Simulation summary

| formula | symmetry | case | theory | remark | result | expt. |
|---|---|---|---|---|---|---|
| Fe₂Pt | No. 139 | - | r2SCAN | - | ρ_calc 12.65 g/cc; energy relative to competing phases 65 meV atom⁻¹; cohesive energy (E_coh) 5.19 eV/atom; Fermi-level density of states 0.62 per eV per atom | - |
| Ti₆PtSb | No. 200 | - | PBEsol | - | net spin moment 0.00 μB per atom | - |
| Ti₅MoN₆ | No. 12 | - | r2SCAN | - | shear modulus of elasticity 180 GPa; elastic modulus (E) 451 GPa | - |
| Ba₂(O₂)F₂ | No. 12 | - | the study of doping limits (r2SCAN, against HSE06's band edges) | - | n-type doping limit below the conduction band minimum 3.08 eV; p-type doping limit relative to the valence band maximum 0.75 eV | - |
| Nb₄GaC₂(130) surface | No. 63 | - | r2SCAN | - | workfunction 4.27 eV | - |
| La₃NiSi₃ | No. 44 | - | r2SCAN | - | shear modulus of elasticity 34 GPa; elastic modulus (E) 88 GPa | - |
| lithium zinc thiophosphate (LiZnPS₄) | No. 82 | (100) facet | r2SCAN+rVV10 | - | surface formation energy 0.44 J/m² | - |
| praseodymium zirconate pyrochlore | - | - | r2SCAN (on a learned potential's structures, which DFT didn't relax again where its forces were small, with any size correction from that potential's own relaxations) | - | copper interstitial migration energy along the most favorable pathway 1.07 eV | - |
| ordered Bi₂Te₂.₅Se₀.₅ | No. 8 | - | HSE06 with spin-orbit coupling | - | computed band gap 0.07 eV | - |
| ordered Sn₀.₂₅Ge₀.₇₅O₂ | No. 71 | tin-site gallium (GaSn) | r2SCAN, against HSE06's band edges | - | defect acceptor level above the valence band edge 0.64 eV; depth of the defect's deepest level from the nearer band edge 0.64 eV | - |
| In11Sn4 | P42/mnm | - | r2SCAN | - | average volume per atom 27.2 Å³/atom | - |
| olivine-type CaYGaO₄ | - | - | r2SCAN | - | average volume per atom 14.1 Å³/atom | - |
| V₃Ga₂N | No. 213 | neutral nitrogen monovacancy (v(N)), N-rich | r2SCAN | - | formation enthalpy 3.14 eV | - |
| 2H-TaSe2 | P63/mmc | - | r2SCAN+rVV10 | - | net spin moment 0.00 μB per atom | - |
| BaGaN | P4/nmm | elements: metals | r2SCAN | - | lowest energy change on exchanging the positions of two dissimilar atoms 2.39 eV | - |
| Ca₂Al₂Sn₂O₉ | No. 60 | - | r2SCAN | - | shear modulus of elasticity 67 GPa; elastic modulus (E) 173 GPa | - |
| Mg₅Hf₃ | No. 123 | - | r2SCAN+rVV10 | - | K0 55 GPa | - |
| ordered Hf₀.₇₅Zr₀.₂₅O₂ | No. 1 | - | r2SCAN+rVV10 | - | E_f -3.83 eV/atom | - |
| gadolinium hafnate (Gd₂Hf₂O₇) | No. 227 | (110) facet | r2SCAN | - | surface formation energy 1.46 J/m² | - |
| PtSnS | No. 29 | - | r2SCAN | - | computed band gap 0.75 eV | - |
| yttrium oxide (Y₂O₃) | No. 167 | - | the study of doping limits (r2SCAN, against HSE06's band edges) | - | n-type doping limit below the conduction band minimum -0.08 eV; p-type doping limit relative to the valence band maximum 0.72 eV | - |
| HgBeTe₂(102) surface | No. 122 | - | r2SCAN | - | surface formation energy 0.26 J/m² | - |
| Nb₂Mn₃Al | No. 194 | - | r2SCAN | - | net spin moment 0.00 μB per atom | - |
| LaBiOS₂ | No. 129 | - | r2SCAN+D4 | - | computed band gap 1.05 eV | band gap = 1.1 eV (layered BiS2-type, ceramic, 300 K, ultraviolet photoemission) |
| ordered Ga₀.₂₅Al₀.₇₅N | No. 6 | gallium-site magnesium (MgGa) | r2SCAN, against HSE06's band edges | - | defect acceptor level above the valence band edge 0.97 eV; depth of the defect's deepest level from the nearer band edge 0.97 eV | - |
| Na₂MgGeTe₄ | No. 121 | - | HSE06 | - | computed min. direct gap 0.95 eV; computed Eg^SOC 0.92 eV | - |
| CdCo15(CO3)16 | R-3 | - | r2SCAN+U | - | largest local moment 2.65 Bohr magnetons; volume magnetization μ0M 0.05 T; E(lowest non-FM order) − E(FM) -6 meV per magnetic atom | - |
| NaBa₇Nb₄V₄O₂₄ | No. 8 | - | HSE06 | - | ρ_calc 6.23 g/cc; energy relative to competing phases 22 meV atom⁻¹ | - |
| C49 titanium disilicide | No. 63 | - | PBEsol | - | net spin moment 0.00 μB per atom | - |
| Li₇Mg₆(10-113) surface | No. 166 | - | r2SCAN | on (1 0 −1 13), next to Li and Mg | adsorption energy ΔE_ads of H₂ dissociated into neighboring fragments, calculated with r2SCAN -0.76 eV | - |
| Pt₅In₂(110) surface | No. 66 | - | r2SCAN | - | workfunction 4.83 eV | - |
| Ba₄HfO₆(11-20) surface | No. 167 | - | r2SCAN | - | VBM depth below vacuum 3.59 eV | - |